First-principles data

At the HSE06 with spin-orbit coupling level, Ag2VI3O11 [Pbca] (on the r2SCAN+rVV10 structure) shows a computed energy gap of 2.05 eV.

At the BEEF-vdW level, orthorhombic BeSiN2 [Pna21] shows a computed energy gap of 5.48 eV.

According to CAM-B3LYP, AgBiP2S6 [P-1] (on the r2SCAN+rVV10 structure) has a computed energy gap of 4.54 eV. Experiment gives AgBiP2S6 (P-1) a band gap of 1.7 eV (powder, 295 K, diffuse reflectance).

At the HSE06+D3 level, rhombohedral cesium germanium bromide [R3m, no. 160] shows a computed energy gap of 1.40 eV.

At the CAM-B3LYP level, CaMg2Bi2 [P-3m1] (on the r2SCAN+rVV10 structure) shows a computed energy gap of 3.34 eV.

According to HSEsol, europium orthovanadate [I41/amd, no. 141] has a computed energy gap of 3.56 eV.

According to PBEsol-1/2, PbVO2(SeO3)F [Pbca] (on the r2SCAN structure) has a computed energy gap of 3.45 eV. Experiment gives PbVO2(SeO3)F (orthorhombic) a band gap of 2.69 eV.

At the revPBE+D3 level, lanthanum hexaboride [Pm-3m, no. 221] shows a computed energy gap of 0.00 eV.

At the HSEsol level, K2WO4 [C2/m] shows a computed energy gap of 6.15 eV.

According to G0W0 from r2SCAN, plus r2SCAN's shift by spin-orbit coupling, 1T-PtS2 [P-3m1] (on the r2SCAN+rVV10 structure) has a computed energy gap of 1.24 eV. Experiment gives PtS2 (P-3m1) a band gap of 0.95 eV.

According to HSEsol, K2Sn2S5 [C2/c] has a computed energy gap of 2.42 eV. In the lab, it shows a band gap of 2.36 eV (monoclinic).

At the r2SCANh level, Cs2AgSbCl6 double perovskite [Fm-3m] (on the r2SCAN+rVV10 structure) shows a computed energy gap of 2.14 eV.